DFT results

| Compound | Symmetry | System | observed | Functional | Remark | Result |
|---|---|---|---|---|---|---|
| Co2Cu5 | C2/m | (001) surface, 7.6 Å film | - | HSE12s | doubtful: it includes the strain energy of another functional's geometry | γ_surf 1.50 J m-2 |
| lacunar spinel V4GaSe8 | F-43m | - | band gap 0.17 eV (cubic lacunar spinel, single crystal, 300 K, infrared reflectivity) | HSE | doubtful | calculated bandgap energy 0.46 eV |
| Ca2AsH | P4/nmm | (100) facet, 8.7-Å-thick slab | - | GW (G0W0 from r²SCAN) | - | calculated bandgap energy 2.85 eV |
| D019 Ni3In | - | (10-10) facet, 4.6-Å-thick slab | - | PBEsol+SOC | - | net spin moment 0.23 Bohr magnetons per atom |
| Cd3HgZnS5 | R3m | (11-20) surface, 6.1 Å film | - | SOGGA | doubtful: it includes the strain energy of another functional's geometry | γ_surf 0.40 J m-2 |
| LaLu2TaO7 | Cmcm | point defect W_Ta, site fraction 1/4 | - | HSE | doubtful: it includes the strain energy of another functional's geometry | ΔE_sub 3.65 eV |
| GeSi13 | C2 | neutral H interstitial, 56-atom cell, Ge-rich | - | PET-OMat-S (machine-learned potential) | - | energy of formation 1.28 eV |
| Ag3AsS4 | I-42m | point defect Sn_As, site fraction 1/5 | - | r²SCAN+D3(BJ)-ATM | - | calculated largest energy gap near the Fermi level 0.737 eV; calculated E_LUMO − E_HOMO 0.000 eV |
| MgCdZn2Te4 | P3m1 | (11-20) facet, 6.6-Å-thick slab | - | HSE | - | ionization energy 6.08 eV |
| Ta2TiO6 | P4_2/mnm | - | - | GGA-PBEsol | doubtful | C44 93.46 GPa; VRH Poisson's ratio 0.318; v_L (polycrystal) 6.341 km s⁻¹; speed of sound (shear waves, polycrystal) 3.273 km s⁻¹; Θ_D (elastic) 485.9 K |
| CoPS3 | C2/m | - | - | rev-vdW-DF2 | - | mean atomic volume 17.3 Å³ per atom |
| Ti6Ga2As | P-62m | - | - | PBEsol+DMFT | - | maximum long-time d-shell magnetic moment in the paramagnetic phase 0.177 Bohr magnetons; largest instantaneous d-shell magnetic moment 1.657 Bohr magnetons; quasiparticle mass enhancement 1.222 |